Calculated properties

Task: estimate the DFT (LDA) result for CsCl-type PdAl.
Answer: volume per atom 14 Å³/atom

Task: estimate the revPBE+D3 result for α-niobium dioxide (space group No. 88).
Answer: optical permittivity ε_opt 12.6
As measured, it has an electronic permittivity of 7.4 (low-temperature tetragonal, along c, 298 K, IR reflectance oscillator fit).

Q: What does HSE06+D3 give for pyrite iron disulfide (space group No. 205)?
A: The Debye temperature θD is 759 K.
Experiment gives FeS2 (Pa-3) a Debye temperature of 645 K (pyrite, calorimetric).

Task: estimate the hybrid DFT (HSE06) result for Na2Ga2GeS6 (space group No. 43).
Answer: volume per atom 24 Å³/atom
When it is measured, the volume is 23.31 Å³/atom (293 K, diffraction).

Task: estimate the r2SCAN+D4 result for alpha-BaZn2As2 (space group Pnma).
Answer: volume per atom 23 Å³/atom
Experiment gives BaZn2As2 (Pnma) a volume of 23.19 Å³/atom (diffraction).

Q: What does DFT (r2SCAN) give for 1T-platinum disulfide (space group No. 164)?
A: The ΔHf is -0.4 eV atom⁻¹.
Experimentally, it has a formation enthalpy of -26 kcal/mol (298 K).

Q: What does RPBE give for LuFeO3 orthoferrite?
A: The ΔHf is -2.2 eV atom⁻¹.

Task: estimate the B3LYP result for Cs2SO4 (space group Pnma) (remark: without LO-TO splitting).
Answer: maximum zone-center phonon frequency (no LO-TO splitting) 1125 cm-1

Task: estimate the r2SCANh result for crocoite (lead chromate).
Answer: cell length a 6.796 Å, lattice constant b 7.424 Å, unit-cell edge length c 8.741 Å and β 127.18 degrees
Experimentally, PbCrO4 (P21/c) has b = 7.434 Å (290 K, time-of-flight neutron powder diffraction, on the paper's own axes).

Q: What does BEEF-vdW give for CuAl2-type dimanganese boride?
A: The Mn spin moment is 1.68 μ_B and the B spin moment is 0.00 μ_B.

Task: estimate the B3LYP, Reuss's bound, as under hydrostatic pressure result for diopside (CaMgSi2O6) (space group C2/c).
Answer: bulk modulus K 95 GPa
In experiments on it, the bulk modulus is 114.6 GPa (Brillouin scattering).

Task: estimate the hybrid DFT (HSE06) result for CsPbI2Br (space group No. 62).
Answer: ΔHf -1.2 eV atom⁻¹

Task: estimate the r2SCANh result for dithallium tritelluride (space group No. 9).
Answer: ΔHf -0.2 eV atom⁻¹
Measurements on Tl2Te3 (C2/c) find a formation enthalpy of -90.2 kJ/mol, or -0.187 eV per atom (at 298 K, by electromotive force measurements).

Q: What does r2SCAN0 give for vacancy-ordered double perovskite cesium tellurium iodide (after r2SCAN+rVV10 structural relaxation)?
A: The computed bandgap energy is 2.4 eV.
In experiments on it, the optical gap is 1.59 eV (approximate, UV-visible diffuse reflectance).

Task: estimate the BLYP result for dysprosium gallium garnet (Dy3Ga5O12).
Answer: ΔHf -2.6 eV atom⁻¹

Task: estimate the BLYP result for strontianite (SrCO3) (space group Pnma).
Answer: ΔHf -2.3 eV atom⁻¹
In the lab, SrCO3 (Pnma) shows a formation enthalpy of -2.5291 eV/atom (298 K).

Task: estimate the AM05 result for rock-salt SrS (space group Fm-3m).
Answer: cell length a 5.998 Å
As measured, it has a = 6.02 Å (298 K).

Q: What does PBE0 give for jadarite (NaLiHSiB3O8)?
A: The ΔHf is -2.4 eV atom⁻¹.

Q: What does LAK give for dibismuth trimolybdenum dodecaoxide (space group No. 14) (remark: it relaxed far from the starting structure)?
A: The volume per atom is 15 Å³/atom.
When it is measured, the volume is 13.99 Å³/atom (diffraction).

Q: What does revPBE+D3 give for Ba3Gd2P4S16 (space group No. 60)?
A: The cell length a is 18.870 Å, the lattice constant b is 10.153 Å and the unit-cell edge length c is 12.499 Å.
Experimentally, Ba3Gd2P4S16 (Pbcn) has a = 19.127, b = 10.28, c = 12.648 Å (293 K, diffraction, on the paper's own axes).

Q: What does r2SCAN+rVV10 give for beryllium aluminate (space group No. 62)?
A: The bulk modulus K is 239 GPa.
When BeAl2O4 (Pnma) is measured, the bulk modulus is 242 GPa (chrysoberyl, single crystal, isothermal, pressure derivative assumed 4, static compression).

Q: What does optB86b-vdW give for ThSi2-type barium digermanide?
A: The computed bandgap energy is 0.0 eV.
Experimentally, BaGe2 (orthorhombic, Pnma) has a band gap of 1.0 eV.

Q: What does hybrid DFT (HSE06) give for Bi3O4Cl (space group C2/c) (on the r2SCAN structure)?
A: The computed bandgap energy is 3.6 eV.
Experimentally, Bi3O4Cl (C2/c) has an optical gap of 2.79 eV (powder, indirect).

Task: estimate the vdW-DF-cx result for CsGeB3O7 (space group Pna21).
Answer: cell length a 9.584 Å, lattice constant b 9.730 Å and unit-cell edge length c 7.027 Å
As measured, it has a = 9.542, b = 9.823, c = 7.009 Å (293 K, diffraction, on the paper's own axes).

Task: estimate the optB88-vdW result for Ta4AlC3 (space group P63/mmc).
Answer: cell length a 3.140 Å and unit-cell edge length c 24.205 Å
When Ta4AlC3 (P63/mmc) is measured, a = 3.087, c = 23.7 Å (β (413 MAX phase)).

Task: estimate the B3LYP result for MnP-type PdGe (space group Pnma).
Answer: cell length a 5.897 Å, lattice constant b 3.649 Å and unit-cell edge length c 6.341 Å
Experimentally, PdGe (Pnma) has a = 5.8, b = 3.5 Å (powder, X-ray diffraction, on the paper's own axes).

Q: What does revPBE give for KPb2Cl5 (space group P21/c) (remark: the highest polar mode's)?
A: The zone-center transverse-optic mode frequency ωTO is 204 cm-1.

Task: estimate the PBE+D3 result for γ-copper(I) bromide.
Answer: cell length a 5.626 Å
Experimentally, it has a = 5.68 Å (cubic).

Task: estimate the LAK result for ThSi2-type uranium disilicide.
Answer: cell length a 4.032 Å and unit-cell edge length c 14.069 Å
Experiment gives USi2 (I41/amd) a = 3.98 Å (X-ray diffraction).

Task: estimate the PBE+U result for spinel CdCr2O4 (space group Fd-3m).
Answer: static relative permittivity 11

Task: estimate the revTPSS result for zinc-blende gallium arsenide.
Answer: elastic tensor component C33 106 GPa, elastic tensor component C44 54.0 GPa and elastic tensor component C66 54.0 GPa
As measured, GaAs (F-43m) has a C44 of 59.4 GPa (at room temperature, on a single crystal).

Q: What does vdW-DF-cx give for inverse spinel iron orthotitanate (space group No. 74)?
A: The rigidity modulus μ of the isotropic aggregate is 43.0 GPa, the tensile modulus (isotropic) is 119 GPa and the isotropic Poisson's ratio is 0.385.